Q: What does PET-OMat-S (machine-learned potential) give for cubic perovskite CuCsCl3?
A: The longitudinal wave velocity of the polycrystalline aggregate is 3.862 km s⁻¹, the v_t (polycrystal) is 2.124 km s⁻¹ and the Θ_D (elastic) is 242.2 K.
In the lab, CuCsCl3 (hexagonal perovskite, high-temperature phase, P63/mmc) shows a transverse speed of sound of 440 m/s, or 0.44 km/s (434 K, soft c44 mode, long-wavelength limit, just above Jahn-Teller transition, approximate, inelastic neutron scattering).

Q: What does MACE-MPA-0+D3(BJ) (machine-learned potential) give for triclinic ZnMg3Si4P8 (P1)?
A: The V/N is 20.1 Å³/atom.

Task: estimate the r2SCAN+D3(BJ) result for orthorhombic Ga2CdAs2 (Cmmm) (pressurized to 4 GPa) (remark: doubtful).
Answer: DOS near E_F (about ±0.2 eV) 0.357 states/eV per atom

Q: What does DFT-PBEsol give for MnP-type NiGe?
A: The enthalpy of formation is -0.37 eV per atom.

Q: What does DFT (LDA) give for tetragonal GeSi4C5 (I-4m2) (under uniaxial strain of -2.4% in the [110] direction)?
A: The CBM effective mass is 0.29 m₀.

Task: estimate the PW91 result for monoclinic ZnMnS2 (Cm) (biaxial ε_∥ = +1.5%, (010) plane).
Answer: maximum spin magnetic moment on a single atom 4.337 μ_B

Task: estimate the DFT-PBEsol result for K2SbNbO6 (Pmm2).
Answer: V/N 12.6 Å³/atom

Task: estimate the GFN1-xTB (tight binding) result for rock-salt TiC (Fm-3m) (+1% uniaxial strain along [001]).
Answer: V/N 9.8 Å³/atom
Measurements on unstrained TiC (Fm-3m) find a volume of 10.13 Å³/atom (diffraction).

Task: estimate the DFT-PBE result for LiTiO2 (R3m).
Answer: a 2.898 Å, cell parameter along the c axis 15.65 Å, density 3.799 g/cm^3 and mean nearest-neighbour (NN) spacing 2.069 Å
When LiTiO2 (Fm-3m) is measured, the density is 3.8 g/cm³ (powder, cubic, disordered Li and Ti).

Q: What does PET-OMat-S (machine-learned potential) give for tetragonal Cu2Ni2Rh (I4/mmm)?
A: The incompressibility is 181 GPa.

Q: What does DFT-PBE give for orthorhombic Cd2Mg2Se3Te (Pmm2) (remark: doubtful)?
A: The hole effective mass m_h* harmonically averaged over directions is 0.637 m₀.

Task: estimate the DFT-PBE result for cubic ZnMg3O4 (Pm-3m) (biaxial ε_∥ = +1%, (001) plane).
Answer: V/N 9.9 Å³/atom

Task: estimate the GLLB-SC result for In3GaTeSe3 (P3m1) (+0.75% shear strain between [11-20] and [1-100]).
Answer: calculated minimum direct band gap 0.536 eV

Q: What does DFT-PBE give for LiAuS2 (P-1) (P-1 order with 64% unlike pairs)?
A: The density is 5.053 g/cm^3, the mean nearest-neighbour (NN) spacing is 2.381 Å, the a is 6.662 Å, the b lattice parameter is 6.667 Å and the cell parameter along the c axis is 9.107 Å.

Task: estimate the DFT-PBE result for orthorhombic Zr3GeO8 (Pmmm).
Answer: calculated minimum direct band gap 1.265 eV

Task: estimate the DFT-PBEsol result for monoclinic WP2 (under uniaxial strain of +3% in the [010] direction).
Answer: longest P bond length in the first coordination shell 2.761 Å and average lateral strain -0.524 %